Calculated properties

Al4NiCo2Mn (Cmmm), ordered, space group Cmmm, 71% unlike pairs; SevenNet-l3i5 (machine-learned potential); polycrystalline shear modulus in the Voigt-Reuss-Hill approximation: 72.47 GPa; Young's modulus (Voigt–Reuss–Hill average): 189.8 GPa; maximum phonon frequency at Γ (simulation cell): 374.9 cm-1; relative energy E_rel (reference: Pmmm ordering): 4.040 meV/atom
low cristobalite (SiO2); DFT-r2SCAN; polycrystalline shear modulus in the Voigt-Reuss-Hill approximation: 42.41 GPa; Young's modulus (Voigt–Reuss–Hill average): 64.61 GPa; C11: 57.21 GPa; C12: 4.70 GPa; C13: -9.06 GPa; C33: 46.73 GPa [experiment: shear modulus = 39.1 GPa (α-cristobalite, 298 K, isotropic average), Young's modulus = 65.2 GPa (single crystal, Brillouin scattering), C11 = 59.4 GPa (Brillouin scattering), C12 = 3.8 GPa (single crystal, Brillouin scattering), C13 = -4.4 GPa (single crystal, Brillouin scattering), C33 = 42.4 GPa (single crystal, Brillouin scattering)]
SnSi2Ge3 (P3m1); DFT (LDA) (remark: doubtful); polycrystalline shear modulus in the Voigt-Reuss-Hill approximation: 47.07 GPa; Young's modulus (Voigt–Reuss–Hill average): 116.0 GPa; C11: 139.2 GPa; C12: 40.57 GPa; C13: 33.57 GPa; C33: 156.6 GPa
Ta2LiNaO6 (Cmmm); SevenNet-0 (machine-learned potential); polycrystalline shear modulus in the Voigt-Reuss-Hill approximation: 98.07 GPa; Young's modulus (Voigt–Reuss–Hill average): 238.1 GPa; Poisson's ratio (Hill): 0.214; v_L (polycrystal): 6.302 km/s; polycrystalline transverse sound velocity: 3.802 km/s; Debye temperature from elastic constants: 547.6 K